DFT results

In3Al2N5 [R3m], Sn substituting for In (site 2 of 3), 1 in 12 by DFT-PBE => lattice constant a 3.381 Å, lattice constant c 42.00 Å, mean distance from the doped site to its 4 nearest neighbours 2.098 Å, change in volume per atom 0.393 %
K2S [Fm-3m] by DFT-PBEsol => lattice constant a 7.343 Å [experiment: a = 7.39 Å (fluorite, X-ray diffraction)]
AlBN₂ [Pmc2₁] by DFT-r2SCAN => lattice constant a 2.824 Å, lattice constant b 5.003 Å, lattice constant c 4.555 Å
ordered Hf₀.₅Zr₀.₅N [Pmmn] by DFT-PBE => lattice constant a 3.176 Å, lattice constant b 5.474 Å, lattice constant c 5.503 Å, density 10.34 g/cm³, mean distance to the nearest neighbour 2.276 Å, shortest distance between two atoms 2.268 Å
TiS2, sheet by DFT-PBE => lattice constant a 3.412 Å, height between the outermost atoms 2.841 Å
wurtzite cadmium sulfide, Br(S), site fraction 1/18 by DFT-PBE => lattice constant a 4.232 Å, lattice constant c 6.913 Å, mean distance from the doped site to its 4 nearest neighbours 2.913 Å, change in volume per atom 2.433 %
palladium(II) selenide (PdSe) [P6₃/mmc] by DFT-PBE => lattice constant a 3.878 Å, lattice constant c 5.766 Å, density 8.199 g/cm³, mean distance to the nearest neighbour 2.663 Å, shortest distance between two atoms 2.663 Å [experiment: PdSe (P42/m): density = 7.8 g/cm³]
chalcopyrite copper aluminum diselenide by DFT-r2SCAN => lattice constant a 5.596 Å, lattice constant c 11.04 Å [experiment: a = 5.61, c = 10.92 Å (chalcopyrite, 298 K)]
WIr₃O₈ [Immm] by DFT-PBE => lattice constant a 6.313 Å, lattice constant b 6.473 Å, lattice constant c 6.552 Å
WMoSe₃Te [P3m1] by PBE+D3(BJ) => lattice constant a 3.334 Å, lattice constant c 12.98 Å
lanthanum orthoantimonate (LaSbO₄) [Pbcn], Ta(Sb), site fraction 1/8 by DFT-PBEsol => lattice constant a 5.400 Å, lattice constant b 12.92 Å, lattice constant c 5.140 Å, mean distance from the doped site to its 6 nearest neighbours 2.001 Å, change in volume per atom -0.239 %
monoclinic FePO4 [P21/c] by DFT-PBEsol => lattice constant a 5.545 Å, lattice constant b 7.497 Å, lattice constant c 9.321 Å, β of the conventional cell 120.2 ° [experiment: a = 5.48 Å (powder, diffraction, on the paper's own axes)]